First-principles data

The (101̄0) surface plane of wurtzite GaP (P6₃mc, no. 186) (6.7 Å film) was studied in HSE06@PBE, where its theoretical smallest direct gap equals 2.360 eV. In the lab, GaP (P63mc) shows a band gap of 2.19 eV (nanostructure, film, 10 K, photoluminescence excitation).
Within LDA, a two-dimensional structure of Al1 Se1 (C2/m, no. 12) (2 layers) is found to have a theoretical smallest direct gap of 2.197 eV.
Within HSE06@PBE, a (112̄0)-oriented slab of Cd1 S2 Zn1 (about 8 Å thick (on the ordered crystal's own axes), with O for the outermost S) is found to have a theoretical smallest direct gap of 2.963 eV.
Within PBE+D3(BJ), a two-dimensional structure of Mo2 S3 Se3 W1 (Cm, no. 8) (2 layers) is found to have a theoretical smallest direct gap of 1.356 eV.
Within HSE06@PBE, the (100) surface of GeZrO4 (Cmmm) (13.1 Å film) is found to have a theoretical smallest direct gap of 2.813 eV.
Within HSE06@PBE, cubic ZnSe is found to have a theoretical smallest direct gap of 2.119 eV. Experiment gives it a band gap of 2.7 eV (bulk).
Within HSE06@PBE, the (010) surface plane of Al3 Ga1 N4 (Cm, no. 8) (7.8 Å film) is found to have a theoretical smallest direct gap of 3.723 eV. As measured, Al3 Ga1 N4 (alloy, P63mc) has a band gap of 5.2 eV (film, doped, 295 K, photoluminescence).
A two-dimensional structure of Bi1 Sb3 Se1 Te5 (Cm, no. 8) (2 layers) was studied in HSE06, where its theoretical smallest direct gap equals 0.646 eV.
Within PBEsol, the (112̄0) surface plane of C3 Ge1 Pb3 Sn1 (P3m1, no. 156) (7.9 Å film) is found to have a theoretical smallest direct gap of 0.366 eV.
The (110) surface plane of In1 N2 Sc1 (P4/mmm, no. 123) (11.5 Å film) was studied in r²SCAN+SOC, where its theoretical smallest direct gap equals 0.821 eV.
The (110) surface plane of Pb2 S1 Se1 (P4/mmm, no. 123) (9.2 Å film) was studied in LDA, where its theoretical smallest direct gap equals 0.650 eV. When bulk PbS0.5Se0.5 (alloy, Fm-3m) is measured, the band gap is 0.33 eV (300 K).
A sheet of SnO (Pmn21) (1 layer) was studied in PBE0@PBE, where its theoretical smallest direct gap equals 4.373 eV. Measurements on bulk SnO (P4/nmm) find a smallest direct gap of 2.5 eV.
Within HSE03, a (0001)-oriented slab of Te (about 12 Å thick) is found to have a theoretical smallest direct gap of 0.741 eV.
Within r2SCAN, the (100) surface plane of Al1 As2 In2 Sb1 (Imm2, no. 44) (8.5 Å film) is found to have a theoretical smallest direct gap of 1.264 eV.
Within MS2, Cd2 Hg1 S2 Se1 (P3m1, no. 156) is found to have a theoretical smallest direct gap of 0.436 eV.
The (100) surface plane of Al4 As5 Ga1 (Imm2, no. 44) (4.0 Å film) was studied in PBEsol, where its theoretical smallest direct gap equals 1.827 eV.
Within r²SCAN+SOC, a (10-10) film of GeTe (about 7 Å thick) is found to have a theoretical smallest direct gap of 0.522 eV.
Within PBE0@PBE, F4 Mg1 Sr1 (Cmc2₁, no. 36) is found to have a theoretical smallest direct gap of 9.686 eV.
The (100) surface plane of O4 Ti1 Zr1 (Pmma, no. 51) (3.9 Å film) was studied in HSE06, where its theoretical smallest direct gap equals 4.873 eV. Experimentally, bulk O4 Ti1 Zr1 (alloy, Pbcn) has a band gap of 3.65 eV (diffuse reflectance at room temperature).
A two-dimensional structure of Ge1 S2 Se2 Sn1 (Pm, no. 6) (1 layer) was studied in r²SCAN+rVV10, where its theoretical smallest direct gap equals 0.668 eV.
The (100) surface of ZrO2 (P42/nmc) (9.0 Å film) was studied in LDA, where its theoretical smallest direct gap equals 3.045 eV. Experiment gives ZrO2 (tetragonal, P42/nmc) a smallest direct gap of 5.87 eV (film, nanostructure, 5 nm layers in Al2O3 nanolaminate, Al2O3 absorption subtracted, optical transmission and reflection).
The (001) surface plane of cubic CsO₄Cl (12.1 Å film) was studied in LDA, where its theoretical smallest direct gap equals 5.439 eV.
chalcostibite CuSbS₂ (Pnma, no. 62) was studied in PW91, where its theoretical smallest direct gap equals 0.861 eV. In the lab, CuSbS2 (Pnma) shows a smallest direct gap of 1.6 eV (300 K, optical absorption).
Within HSE06@PBE, a two-dimensional structure of Bi1 Sb1 Se1 Te2 (R3m, no. 160) (2 layers) is found to have a theoretical smallest direct gap of 0.733 eV.
Within PBE, the (110) surface plane of C2 Ge1 Si1 (I4̄2d, no. 122) (6.4 Å film, hydrogen-capped) is found to have a theoretical smallest direct gap of 2.578 eV.
A two-dimensional structure of As1 Ca1 Te3 (R3̄, no. 148) (2 layers) was studied in HSE06@PBE, where its theoretical smallest direct gap equals 1.406 eV.
Within LDA, the (112̄0) surface plane of K1 O2 Sc1 (R3̄m, no. 166) (6.4 Å film) is found to have a theoretical smallest direct gap of 2.907 eV.
Within HSE06@PBE, a two-dimensional structure of Ge1 Se6 Sn2 (P3̄1m, no. 162) (1 layer) is found to have a theoretical smallest direct gap of 1.490 eV.
Within HSE06, the (001) surface plane of Ga1 Lu1 O3 (C2/m, no. 12) (17.9 Å film) is found to have a theoretical smallest direct gap of 3.268 eV.
A sheet of In2SeS (R3m) (1 layer) was studied in HSE06@PBE, where its theoretical smallest direct gap equals 2.592 eV.
Within HSE03, As3 Ga1 In2 (I4̄m2, no. 119) is found to have a theoretical smallest direct gap of 0.456 eV.
The (100) surface plane of Ga1 In2 N3 (Cmc2₁, no. 36) (5.2 Å film) was studied in PBE0@PBE, where its theoretical smallest direct gap equals 1.800 eV.